Na2PbI4 (Imma), Imma order with 46% unlike pairs
functional: PBEsol
computed band gap: 2.34 eV

Ta5Sb (Cmmm)
functional: SCAN
remark: doubtful: it includes the strain energy of another functional's geometry
energy of formation: -0.08 eV per atom

Ba3CaLa2N4 (Pm), at 4.5 GPa
functional: r²SCAN
longest distance from La to its first shell of neighbours: 2.659 Å
change in volume: -11.56 %

FrLiHgSe2 (I-4m2)
functional: SCAN
volume: 29.1 Å³ per atom

Mg4PdHg2 (R-3m)
functional: HSE06
bulk modulus: 56 GPa

ScAsSb (P4/nmm)
functional: r²SCAN
remark: doubtful
density of states within about 0.2 eV of the Fermi level: 0.625 states/eV per atom

BaSr2Bi2O6 (I4/mmm)
functional: SCAN+rVV10
mean electron mass: 0.58 electron masses

Cu3CaTe4 (P-43m)
functional: r²SCAN+rVV10
energy of formation: -0.20 eV per atom

Ag4CuAuNb2Te8 (I-4m2)
functional: PBEsol
hole mass (harmonic mean over directions): 0.470 m_e

Rb2KAu3Bi2 (R-3m), +4.5% shear strain between [0001] and [11-20]
functional: HSE06
mean distance to the nearest neighbour: 3.125 Å
shortest distance from Rb to its first shell of neighbours: 3.593 Å
longest distance from Rb to its first shell of neighbours: 4.354 Å

Sc2Ti2MoAl3 (I-4m2)
functional: MN15-L
density of states within about 0.2 eV of the Fermi level: 0.542 states/eV per atom

half-Heusler MgCuSb (F-43m), -1.5% biaxial strain in the (001) plane
functional: PBEsol+D3(BJ)
volume: 18.3 Å³ per atom
experiment: unstrained MgCuSb (F-43m): volume = 19.55 Å³/atom (diffraction)